Benchmark for Na2CaP4O12 (P4/nbm)

### Volume
| source | value | notes |
|---|---|---|
| r²SCAN | 12.12 Å³/atom | calculated |
| PBE0 | 12.29 Å³/atom | calculated |
| expt. | 11.83 Å³/atom | diffraction |